DFT results

According to DFT (PBEsol), TaVSiGe (Pmm2) has a mass per unit volume of 9.257 g/cm^3, an average nearest-neighbor distance of 2.568 Å, an a-axis lattice constant of 2.858 Å, a unit cell dimension b of 7.950 Å, a cell parameter along the c axis of 5.252 Å and a mean bond length between the Ta site and its 12 nearest neighbours of 2.824 Å.

At the DFT (PBE) level, ordered AlP<sub>0.4</sub>As<sub>0.6</sub> (R3m, #160) ((0001) biaxial strain, ε = -1%) shows a harmonic mean of the directional hole effective masses of 0.289 m_e, an E<sub>strained</sub> − E<sub>unstrained</sub> of 2.472 meV atom⁻¹ and an average in-plane stress (σ<sub>xx</sub> + σ<sub>yy</sub>)/2 (tensile > 0) of -1.723 GPa.

According to DFT (PBEsol), 4H-SiC (P63mc) (-1% biaxial strain in the (11-20) plane) has an atomic volume of 10 Å3/atom. As measured, unstrained SiC (R3m) has a volume of 10.36 Å³/atom (diffraction).

According to DFT (PBE), Nb<sub>5</sub>VN<sub>3</sub> (Cm, #8) has a near-Fermi-level density of states (DOS, window half-width ≈ 0.2 eV) of 0.455 states/eV per atom.

According to AM05, Fe<sub>3</sub>Co<sub>2</sub>Mn (P-3m1, #164) ((10-10) biaxial strain, ε = -1%) has a magnetization M of 2.1 Bohr magnetons per atom.

According to EAM (force field), purple plague (AuAl<sub>2</sub>) (under uniaxial strain of +1% in the [111] direction, other dimensions fixed) has an E<sub>strained</sub> − E<sub>unstrained</sub> of 0.118 meV atom⁻¹ and a stress along the uniaxial loading direction (positive for tension) of 0.207 GPa.

At the WC level, hexagonal Ta<sub>5</sub>Si<sub>3</sub> (P6<sub>3</sub>/mcm, #193) shows a calculated energy band gap of 0.0 eV. In experiments on it, the band gap is 0 eV (hexagonal, metallic, no gap).

According to SevenNet-0 (machine-learned potential), MnSe (Fm-3m, #225) (3 GPa) has a G<sub>H</sub> of 41.68 GPa, a Hill-averaged Young's modulus of 105.6 GPa, an elastic stiffness constant C<sub>11</sub> of 136.1 GPa, an elastic stiffness constant C<sub>12</sub> of 45.24 GPa, an elastic stiffness constant C<sub>44</sub> of 39.35 GPa and a Poisson's ratio from the Hill-averaged bulk and shear moduli of 0.267.